Simulation summary

Formula, Space group, System, Method, Result, expt.
NaK3B3N3, "P3, trigonal", compare: mixture, DFT-LDA, LDA equilibrium volume 28.25 Å³/atom; formation energy in the local density approximation -0.861 eV per atom, -
HfMo2O8, P4/nnc, -, "r²SCAN, of the electrons alone, at long wavelengths", refractive index 1.970; birefringence Δn 0.014, -
InCuP2Se6, "R3, rhombohedral", -, HSE06+D3, volume per atom 23 Å³/atom, -
K2PdTe, Cmcm, -, r2SCAN meta-GGA, high-frequency dielectric constant 6.18, -
TiZr2NaN4, "Cmmm, orthorhombic", -, "PBEsol, quasi-harmonic to first order", "average linear thermal expansion coefficient at 300 K (PBEsol) 9.3 ×10⁻⁶ K⁻¹; average linear thermal expansion coefficient from 300 to 1000 K calculated with PBEsol 10.7 ×10⁻⁶ K⁻¹; Grüneisen γ (PBEsol, 300 K) 2.12; isochoric thermal pressure coefficient at 300 K calculated with the PBEsol functional 6.08 MPa/K", -
NaRbSeO3, "P6_3mc, hexagonal", -, r²SCAN+rVV10, net spin moment 0.0 Bohr magnetons per atom, -
HgSr2, "I4/mmm, tetragonal", -, r2SCAN meta-GGA, formation enthalpy -0.4 eV per atom, -
K3NbSe4, Pnma, -, r²SCAN+rVV10, volume per atom 32 Å³/atom, -
LiGeSbTe3, "P3m1, trigonal", start: r²SCAN, GW (G0W0@r²SCAN), calculated energy gap 1.1 eV, -
Ca6La6O27B8, "Cm, monoclinic", -, DD-r²SCANH with spin-orbit coupling, "DD-r²SCANH direct–fundamental gap difference E_g,dir − E_g 0.00 eV", -
ZrCuSiAs-type ZnLaAsO, "P4/nmm, tetragonal", -, HSE06 hybrid DFT, calculated energy gap 1.3 eV, "band gap 1.5 eV (tetragonal ZrCuSiAs-type, quoted from earlier work)"
OsCoTh2Si2, "Imm2, orthorhombic", -, r2SCAN meta-GGA, net spin moment 0.1 Bohr magnetons per atom, -
HgNa2SiTe4, "I-42m, tetragonal", -, r²SCAN+rVV10, net spin moment 0.0 Bohr magnetons per atom, -
IrNiLu2, "Fm-3m, cubic", -, DFT (PBEsol), volume per atom 18 Å³/atom, -
SnZrO3, "R3m, rhombohedral", -, r2SCAN meta-GGA, formation enthalpy -2.7 eV per atom, -
Mn2KAsSe, "I4mm, tetragonal", -, r²SCAN+rVV10, formation enthalpy -0.9 eV per atom, -
KLiSeO3, Cc, -, r2SCAN meta-GGA, calculated energy gap 5.2 eV, -
Lu2O2S, "P-3m1, trigonal", -, r2SCAN meta-GGA, average electron effective mass 0.66 m0, -
In2BaTe4, "Cccm, orthorhombic", -, r²SCAN+rVV10, electron effective mass for density of states calculations 0.28 m0; effective electron mass m_n* in the direction of lowest mass 0.26 m0; electron effective mass in the heaviest direction 0.32 m0; CB to CB+1 separation ΔE at the CBM k-point 1.16 eV; hole density-of-states effective mass 1.67 m0; minimum eigenvalue of the hole effective-mass tensor 0.65 m0, -
RbInMo2O8, P-3, -, r²SCAN+rVV10, volume per atom 17 Å³/atom, RbInMo2O8 (P-3m1): volume 18.62 Å³/atom (diffraction)
CoHfGe, "P-62m, hexagonal", -, r2SCAN meta-GGA, net spin moment 0.0 Bohr magnetons per atom, -
ScNaF4, "I4_1/a, tetragonal", -, r2SCAN meta-GGA, formation enthalpy -3.8 eV per atom, -
AgMgP, "F-43m, cubic", -, r2SCAN meta-GGA, crystallographic density D_x 4.77 g cm⁻³; energy of cohesion 3.06 eV per atom, -
NbLiF6, "R-3, rhombohedral", -, HSE06 hybrid DFT, calculated energy gap 7.6 eV, -
GeAs2, "Pmc2_1, orthorhombic", -, optB86b-vdW, volume per atom 25 Å³/atom, -
LaBa2AsO6, "Fm-3m, cubic", -, r2SCAN meta-GGA, formation enthalpy -2.8 eV per atom, -
Tl5S2I, "I4/mcm, tetragonal", -, r²SCAN+rVV10, electron effective mass for density of states calculations 0.31 m0; effective electron mass m_n* in the direction of lowest mass 0.18 m0; electron effective mass in the heaviest direction 0.33 m0; CB to CB+1 separation ΔE at the CBM k-point 0.18 eV; hole density-of-states effective mass 0.93 m0; minimum eigenvalue of the hole effective-mass tensor 0.38 m0, -
NaMg(HCO2)3, P213, -, r2SCAN meta-GGA, formation enthalpy -1.4 eV per atom, -
NbKTe2, "P6_3/mmc, hexagonal", carriers: electrons, "full matrix elements in PBEsol, on HSE06's bands", electron mobility calculated with full electron–phonon matrix elements 79 cm²/(V s), -
Zn2CaP2, "P-3m1, trigonal", -, r2SCAN meta-GGA, high-frequency dielectric constant 9.65, -
ZnLiF3, "R3c, rhombohedral", -, r2SCAN meta-GGA, effective electron mass m_n* in the direction of lowest mass 0.54 m0; electron effective mass in the heaviest direction 0.57 m0; electron effective mass for density of states calculations 0.55 m0; CB to CB+1 separation ΔE at the CBM k-point 4.79 eV; minimum CB to CB+1 separation ΔE_min around the CBM 4.60 eV; minimum eigenvalue of the hole effective-mass tensor 2.38 m0, -
AlHg2Mg2Li, "Pmma, orthorhombic", -, r2SCAN meta-GGA, net spin moment 0.0 Bohr magnetons per atom, -